Ba2Au3Ga (Pmm2, no. 25); HSE; compression modulus 44 GPa
CoAuAg2 (R3m, no. 160); MACE-MPA-0 (machine-learned potential); compression modulus 109 GPa
Bi2Sb2S2Te3Se (Cm, no. 8); rVV10; compression modulus 35 GPa
VSn3O8 (Immm, no. 71); GGA-PBEsol; compression modulus 202 GPa
AgCuAlGaTe4 (I-4, no. 82); DFT-LDA; compression modulus 57 GPa
BaTiAs2O8 (P-3m1, no. 164); GGA-PBEsol; compression modulus 68 GPa
NaCl-type CaSe; DFT-LDA; compression modulus 57 GPa [measured: bulk modulus 51 GPa (equation of state)]
AgMgZnGaS4 (I-4, no. 82); GGA-PBEsol; compression modulus 70 GPa
Ti3Ir2NiSi3 (P-62m, no. 189); MACE-MPA-0 (machine-learned potential); compression modulus 175 GPa
Sr2RuInO6 (Fm-3m, no. 225); SevenNet-0 (machine-learned potential) (remark: not the ground state); compression modulus 152 GPa
SrGaPO (P3m1, no. 156); PET-MAD-S 1.6 (machine-learned potential); compression modulus 77 GPa
Pt5Al3 (Cmmm, no. 65); GGA-PBEsol; compression modulus 226 GPa
TaZrV2N4 (Pmm2, no. 25); MACE-MPA-0 (machine-learned potential); compression modulus 294 GPa
Cs2SrSn2Se2S2 (C2/m, no. 12); PET-MAD-S 1.6 (machine-learned potential); compression modulus 21 GPa
IrRhZnGa (F-43m, no. 216); MACE-MPA-0 (machine-learned potential); compression modulus 197 GPa
TiTaWMo (Cmm2); EAM (force field); compression modulus 201 GPa
Ga4P2AsSb (P-4m2, no. 115); GFN1-xTB (tight binding); compression modulus 63 GPa
RbHgInF6 (P312, no. 149); HISS+SOC; compression modulus 27 GPa
Ti6Li2ZnSn3 (C2/m, no. 12); r²SCAN; compression modulus 97 GPa
AgZn2BO4 (I-42m, no. 121); SevenNet-0 (machine-learned potential); compression modulus 142 GPa
Ca2Mg2SnGe (Imma, no. 74); MACE-MPA-0 (machine-learned potential); compression modulus 42 GPa
Fr2Ga2As2O (C2/m); GGA-PBEsol; compression modulus 30 GPa
SrGa4S7 (C2/c, no. 15); GGA-PBEsol; compression modulus 38 GPa
In3Al2P2Sb3 (R3m, no. 160); DFT-LDA; compression modulus 58 GPa